Calculated properties

Within r2SCAN meta-GGA, LaYIrO5 (P4/m, No. 83) is found to have a ρ of 7.40 g cm⁻³, a decomposition energy ΔEd (compound minus competing phases) of 68 meV/atom, an energy of cohesion of 6.35 eV per atom and an electronic DOS g(EF) of 0.08 per eV per atom.

Within r²SCAN+rVV10, CdSn2As2 (R-3m, No. 166) is found to have a total magnetic moment per atom of 0.00 Bohr magnetons per atom.

NbNiP2 (P-3m1, No. 164) was studied in r²SCAN+rVV10, where its V/N equals 14.0 Å³ per atom. Experimentally, NbNiP2 (Pnma) has a volume of 13.78 Å³/atom (diffraction).

InGaS3 (Cc, No. 9) was studied in HSE06 hybrid DFT, where its computed energy band gap equals 2.41 eV. As measured, InGaS3 (P61) has a band gap of 2.73 eV (imaging spectroscopic ellipsometry).

Na2Cd2ZrO5 (P-1, No. 2) was studied in HSE06 hybrid DFT, where its computed minimum direct energy gap equals 3.40 eV, its ρ equals 5.76 g cm⁻³ and its decomposition energy ΔEd (compound minus competing phases) equals 27 meV/atom.

Within r2SCAN meta-GGA, the (13-2) surface of W2N3 (Cm) is found to have an E_surf of 2.61 J/m^2.

Within r²SCAN+rVV10, TiMoCo2Ge2 (I-42d, No. 122) is found to have a ρ of 7.83 g cm⁻³, a decomposition energy ΔEd (compound minus competing phases) of -31 meV/atom and an energy of cohesion of 5.28 eV per atom.

Within PBEsol+DMFT at 600 K with a fixed double counting, paramagnetic, Y2Cr3Si4 (Cmcm, No. 63) (double counting: fixed, bands: pbesol, kelvin: 600) is found to have a DMFT-calculated electronic gap of the paramagnet of 0.0 eV, a largest long-lived local moment along one axis in paramagnetic DMFT of 2.88 μB and a largest instantaneous local magnetic moment along one axis from DMFT of 3.32 μB.

In2CrTe6 (P-1, No. 2) was studied in r²SCAN+rVV10, where its maximum on-site magnetic moment equals 3.17 μB, its saturation magnetic polarisation Js equals 0.00 T and its energy gain of the FM state over the most stable alternative spin configuration equals -1 meV per magnetic atom.

Within r²SCAN+U+rVV10, MnFe2O4 (R-3m) is found to have a ρ of 4.56 g cm⁻³ and a decomposition energy ΔEd (compound minus competing phases) of 135 meV/atom. In the lab, MnFe2O4 (spinel, Fd-3m) shows a density of 4.87 g/cm³ (X-ray density).

antiperovskite Lu3AlC (Pm-3m) was studied in r2SCAN meta-GGA, where its ρ equals 8.92 g cm⁻³, its decomposition energy ΔEd (compound minus competing phases) equals -109 meV/atom, its energy of cohesion equals 5.42 eV per atom and its electronic DOS g(EF) equals 0.09 per eV per atom.

Within r²SCAN+rVV10, Co2ZrSe3 (P21/m, No. 11) is found to have a formation energy of -0.69 eV per atom.

Within HSE06 hybrid DFT, BaNiFe10TcO19 (P63mc) is found to have a computed minimum direct energy gap of 2.49 eV.

Within r2SCAN meta-GGA, In2MoO5 (P21/c, No. 14) is found to have a formation energy of -1.89 eV per atom.

Pd4Ag2Hg8Cd4S3 (P-4m2, No. 115) was studied in r²SCAN+rVV10, where its formation energy equals -0.25 eV per atom.

Within r²SCAN+rVV10, WN2O7 (P-1, No. 2) is found to have a computed energy band gap of 2.10 eV.

Zn2Ga2O5 (Cmc21, No. 36) was studied in r2SCAN meta-GGA, where its formation energy equals -1.88 eV per atom.

The (011) surface plane of BaReO3 (Pnnm, No. 58) was studied in r2SCAN meta-GGA, where its E_surf equals 0.50 J/m^2.

Within r2SCAN meta-GGA, YCu3O6 (P6/mmm, No. 191) is found to have a formation energy of -1.25 eV per atom.

Zr3MoN5 (P-1, No. 2) was studied in r2SCAN meta-GGA, where its ρ equals 6.96 g cm⁻³, its decomposition energy ΔEd (compound minus competing phases) equals 28 meV/atom, its energy of cohesion equals 6.69 eV per atom and its electronic DOS g(EF) equals 0.06 per eV per atom.

Within r2SCAN meta-GGA, B2O3 (I213) is found to have a G-modulus of 1 GPa and an E of 1 GPa. Measurements on B2O3 (amorphous) find a shear modulus of 6.8 GPa (glass, listed for glass transition range) and a Young's modulus of 17 GPa.

Within HSE06+D3, Cu3SF (Pbcm, No. 57) is found to have a V/N of 13.2 Å³ per atom.

KSr2Ni2O6 (P1, No. 1) was studied in r²SCAN+U, where its ρ equals 5.00 g cm⁻³ and its decomposition energy ΔEd (compound minus competing phases) equals 37 meV/atom.

Within r2SCAN meta-GGA, yttrium orthoferrite (P63cm, No. 185) is found to have a ρ of 5.14 g cm⁻³, a decomposition energy ΔEd (compound minus competing phases) of 20 meV/atom and an energy of cohesion of 6.25 eV per atom. Experimentally, YFeO3 (perovskite, Pnma) has a density of 5.667 g/cm³ (from unit-cell volume).

Within r2SCAN meta-GGA, Fe3Ga2 (R-3m, No. 166) is found to have a formation energy of -0.06 eV per atom.

CrAgGe2 (Amm2) was studied in r2SCAN meta-GGA, where its formation energy equals 0.11 eV per atom.

Within r²SCAN+U, AlVO3 (R3c) is found to have a ρ of 4.48 g cm⁻³ and a decomposition energy ΔEd (compound minus competing phases) of 42 meV/atom.

Within r²SCAN+U, CuTaF6 (R-3, No. 148) is found to have a V/N of 14.3 Å³ per atom.

MgZr2NbO3N3 (R3, No. 146) was studied in HSE06 hybrid DFT, where its computed energy band gap equals 3.69 eV.

Within HSE06 hybrid DFT, Li6MgSe4 (P-42m) is found to have a computed energy band gap of 3.81 eV.

The (010) surface plane of HfTi2Mn8Zn (Cm, No. 8) was studied in r2SCAN meta-GGA, where its E_surf equals 1.74 J/m^2.

Li2CuScN2 (R-3m) was studied in DFT (PBEsol), where its formation energy equals -0.79 eV per atom.